DFT results

TPSS gives NiZnPb2 [P-3m1] (remark: doubtful) a mean Fermi velocity of 8.972 10⁵ m/s.
GFN1-xTB (tight binding) gives HfTi5N6 [P-1] (+1.2% equibiaxial strain in (100)) a volume of 9.4 Å³ per atom.
PBE predicts that α-PbO2-type SnO2 [Pbcn] has a density of 6.764 g/cm³, a mean distance to the nearest neighbour of 2.064 Å, a lattice constant a of 4.789 Å, a lattice constant b of 5.825 Å, a lattice constant c of 5.305 Å and a shortest distance from Sn to another atom of 2.064 Å. As measured, it has a = 4.714, b = 5.727, c = 5.214 Å (powder, X-ray diffraction, on the paper's own axes). As measured, SnO2 (tetragonal, P42/mnm) has a density of 6.85 g/cm³ (298 K).
PET-MAD-S 1.6 (machine-learned potential) predicts that In4B3P7 [R3m] (remark: without LO-TO splitting) has a highest zone-center phonon of 755 cm⁻¹.